Computed values

## MgAt2 (I-42d)
DFT-HSE06 results
bulk modulus: 5 GPa

## In2TeSe (Fmmm), -1.5% (010) biaxial strain
vdW-DF-cx results
energy relative to the unstrained cell: 2.840 meV/atom
mean in-plane stress, positive in tension: -1.019 GPa

## Mg3La3CoPd2 (P-62m)
PET-OMat-S (machine-learned potential) results
elastic constant C44: 28.94 GPa
Poisson's ratio (Hill average): 0.376
longitudinal speed of sound in a polycrystal: 3.555 km/s
transverse speed of sound in a polycrystal: 1.587 km/s
elastic Debye temperature: 186.2 K

## cotunnite (PbCl2)
DSH results
computed band gap: 5.55 eV
measured: band gap 4.86 eV (probably a direct gap, at an unstated temperature, from optical spectra, on microcrystals embedded in NaCl)

## GaAl2InSb3As (Pm)
DFT-HSE06 results
computed band gap: 0.19 eV

## FeSi (P2_1/c)
PBEsol+SOC results
density of states within about 0.2 eV of the Fermi level: 0.830 states/eV per atom
largest spin moment on one atom: 0.859 μB
largest orbital moment on one atom, in size: 0.026 μB

## GaPtU (P-62m)
GAM results
remark: doubtful
volume: 20.6 Å³ per atom

## UNCl (P4/nmm), +3% axial strain along [001] at fixed cross-section
optB86b-vdW+U+SOC results
largest spin moment on one atom: 1.487 μB
largest orbital moment on one atom, in size: 1.617 μB

## rhombohedral AlLaO3, +1.5% [0001]/[11-20] shear strain
HSE12s results
onset of strong absorption (10 per μm): 6.455 eV
reflectance at 589 nm: 11.37 %
refractive index at 589 nm: 2.017
extinction coefficient at 589 nm: 0.000
refractive index at 193 nm: 2.688
extinction coefficient at 193 nm: 0.117
measured: unstrained AlLaO3 (R-3c): refractive index 2 (at 1240 nm, spectroscopic ellipsometry)

## PbPdI6 (R-3m)
BEEF-vdW results
formation energy: -0.51 eV per atom

## C14H10N4O4 (P-1), uniaxial strain ∥ [100]: -1.6%
HSE06+D3(BJ) results
computed smallest direct gap: 4.227 eV

## GeSi7C2 (Imm2), at a pressure of 3 GPa
DFT-HSE06 results
computed band gap: 0.00 eV

## Mo2LaSi2C (P4/mmm)
DFT-HSE06 results
density of states within about 0.2 eV of the Fermi level: 0.295 states/eV per atom

## CsNa2As (R3m)
DFT-r2SCAN results
volume: 37.1 Å³ per atom

## Cd5Zn3Se6Te2 (R3m)
Stillinger-Weber (force field) results
volume: 27.0 Å³ per atom

## MgSiO3 post-perovskite, at a pressure of 3 GPa
LC-ωPBE results
onset of strong absorption (10 per μm): 13.98 eV
reflectance at 589 nm: 4.536 %
refractive index at 589 nm: 1.541
extinction coefficient at 589 nm: 0.000
refractive index at 193 nm: 1.580
extinction coefficient at 193 nm: 0.000
measured: MgSiO3 (clinoenstatite) at ambient pressure: refractive index 1.66 (at 589 nm, single listed index)

## NiNb8 (I4/mmm)
GFN1-xTB (tight binding) results
volume: 18.7 Å³ per atom

## Zn6Sr (P4/mmm)
PET-OMat-S (machine-learned potential) results
remark: doubtful: the cell is unstable against strain in DFT
elastic constant C11: 54.90 GPa
elastic constant C12: 27.12 GPa
elastic constant C13: 31.41 GPa
elastic constant C33: 90.66 GPa
elastic constant C44: -131.0 GPa

## AuCs2H5 (I4mm), -3% biaxial strain in (001), no Poisson relaxation
SevenNet-l3i5 (machine-learned potential) results
energy relative to the unstrained cell: 3.521 meV/atom
mean in-plane stress, positive in tension: -0.918 GPa

## C8H6O4 (P-1), at a pressure of 4 GPa
PBEsol0 results
computed band gap: 4.10 eV

## Cr4V3 (R-3), uniaxial strain ∥ [0001]: -0.5%
DFT-r2SCAN results
mean transverse strain: 0.206 %

## C16H22Se8 (P-1)
r2SCAN+D3(BJ) results
bulk modulus: 8 GPa

## Al6Fe6Cu3Mn (C2), +0.5% (010) biaxial strain
PET-OMat-S (machine-learned potential) results
energy relative to the unstrained cell: 0.584 meV/atom
mean in-plane stress, positive in tension: 1.492 GPa

## Bi2Ca2SrBaO (I4mm)
DFT-r2SCAN results
volume: 30.3 Å³ per atom

## ScGe2BiTe5 (P3m1), -3% (0001) biaxial strain
rev-vdW-DF2 results
hole mass (harmonic mean over directions): 0.200 m_e
energy relative to the unstrained cell: 14.16 meV/atom
mean in-plane stress, positive in tension: -2.605 GPa

## Sc4ZrN5 (I4/m), on the lattice of Y4ZrN5
DFT-r2SCAN results
mean distance to the nearest neighbour: 2.377 Å
mean distance from the Sc site to its 6 nearest neighbours: 2.419 Å

## Sn3MgN (Pm-3m)
DFT-PBEsol results
remark: without LO-TO splitting
highest zone-center phonon: 148 cm⁻¹

## Al4CO4 (Cmc2_1), uniaxial strain ∥ [100]: -0.5%
DFT-PBEsol results
median energy of the optical transitions: 8.797 eV
energy relative to the unstrained cell: 0.217 meV/atom
uniaxial stress, positive in tension: -1.058 GPa

## Co6Ta7 μ phase, at a pressure of 6 GPa
DFT-r2SCAN results
volume: 13.8 Å³ per atom

## AlPtSr2 (R3m), -1.2% (0001) biaxial strain
DFT-PBEsol results
density of states within about 0.2 eV of the Fermi level: 0.806 states/eV per atom
mean Fermi velocity: 4.088 10⁵ m/s
energy relative to the unstrained cell: 1.935 meV/atom
mean in-plane stress, positive in tension: -0.938 GPa

## Pd3Y2Zn (P4/mmm), +2% (001) biaxial strain
DFT-r2SCAN results
volume: 19.4 Å³ per atom

## NaNiTl2F6 (I4/mmm)
DFT-HSE06 results
magnetic moment: 0.10 μB per atom